B2 Ti2 Zr1 (I4/mmm); DFT-PBEsol; volume per atom 12.5 Å3/atom
ordered W$_{1.5}$Mo$_{1.5}$Al (P$\bar{4}$m2); hybrid DFT (HSE06); volume per atom 15.3 Å3/atom
K1 N4 Na1 Ti1 W1 (I$\bar{4}$); r2SCAN-L; volume per atom 16.0 Å3/atom
As1 Bi2 Sb1 Se2 Te4 (Pm); rVV10; volume per atom 32.1 Å3/atom
4H-stannic sulfide (P6$_3$mc); PET-OMat-S+D3(BJ) (machine-learned potential); volume per atom 22.7 Å3/atom
Co1 Ir3 Ti2 (R$\bar{3}$m); DFT-PBEsol; volume per atom 14.5 Å3/atom
As1 In4 P2 Sb1 (I$\bar{4}$); DFT (r2SCAN); volume per atom 28.6 Å3/atom
Ga2 Ge1 Mg1 N4 (I$\bar{4}$2m); OFR2; volume per atom 11.5 Å3/atom
Co1 Ge1 Ir1 Mn1 (F$\bar{4}$3m), at 3 GPa; DFT-PBEsol; volume per atom 12.6 Å3/atom
W2CoNi (Pmm2); hybrid DFT (HSE06); volume per atom 12.8 Å3/atom
ordered Mg$_{0.2}$Cd$_{0.8}$S (R3m), (11$\bar{2}$0) in-plane biaxial strain of -1.2%; PET-MAD-S 1.6 (machine-learned potential); volume per atom 24.5 Å3/atom
MnP-type nickel monosilicide; DFT-PBEsol; volume per atom 11.8 Å3/atom; vs observed: volume = 12.10 Å³/atom (diffraction)
Bi2 Cl2 S1 Te1 (P3m1), uniaxial [0001] strain of +2%; PET-MAD-S 1.6+D3(BJ) (machine-learned potential); volume per atom 30.7 Å3/atom
Au3 Li1 Y4 (P4/mmm), (001) in-plane biaxial strain of -1.2%; DFT (r2SCAN); volume per atom 23.4 Å3/atom
boron orthophosphate (F$\bar{4}$3m); DFT-PBEsol; volume per atom 13.4 Å3/atom; vs observed: BPO4 (P3121): volume = 9.48 Å³/atom (diffraction)
SrAgLiGe2 (I-4m2); hybrid DFT (HSE06); volume per atom 21.3 Å3/atom
Sc4In3N7 (R3m), -4.5% uniaxial strain along [0001]; DFT (r2SCAN); volume per atom 11.6 Å3/atom
silver aluminum ditelluride (P$\bar{4}$m2); rVV10; volume per atom 31.8 Å3/atom; vs observed: AgAlTe2 (I-42d): volume = 29.31 Å³/atom (diffraction)
aurous iodide (C2/m); optB88-vdW; volume per atom 36.2 Å3/atom; vs observed: AuI (P42/ncm): volume = 32.48 Å³/atom (diffraction)
Cu3 Sc1 (I4/mmm); r2SCAN+SOC; volume per atom 13.9 Å3/atom
Mg2 S1 Se3 Te1 Zn3 (Cm); MACE-MPA-0+D3(BJ) (machine-learned potential); volume per atom 24.4 Å3/atom
Cu2 Ru1 W1 (Amm2); r2SCAN+SOC; volume per atom 13.2 Å3/atom
NbTiGe (I4/mmm); DFT-PBEsol; volume per atom 16.0 Å3/atom
Mn1 Nb4 (I4/m), (001) in-plane biaxial strain of +3%; hybrid DFT (HSE06); volume per atom 17.0 Å3/atom